Experimentally, CaAl12O19 (P63/mmc) has a formation enthalpy of -10720 kJ/mol, or -3.473 eV/atom (298 K, alkali borate solution calorimetry at 1063 K). DFT-r2SCAN gives magnetoplumbite-type CaAl12O19 a ΔHf of -3.31 eV/atom.
r²SCAN+D4 predicts that GeSb2Te (R3m) has a ΔHf of -0.01 eV/atom.
DFT-r2SCAN predicts that Na5CuP2 (P63/mmc) has a ΔHf of -0.46 eV/atom.
DFT-r2SCAN gives Sc9Co4Ga2Si (P4/mmm) a ΔHf of -0.42 eV/atom.
DFT-r2SCAN predicts that Co8Ge3As5 (Pm) has a ΔHf of -0.18 eV/atom.
As measured, Bi2O3 (monoclinic, P21/c) has a formation enthalpy of -574 kJ/mol (298 K). r²SCAN+D4 predicts that Bi2O3 (C2/m) has a ΔHf of -1.30 eV/atom.
r²SCAN+rVV10 gives LaGdBi14Te16Se16 (P1) a ΔHf of -0.45 eV/atom.
DFT-r2SCAN predicts that RhZr2Te6 (C2/m) has a ΔHf of -0.81 eV/atom.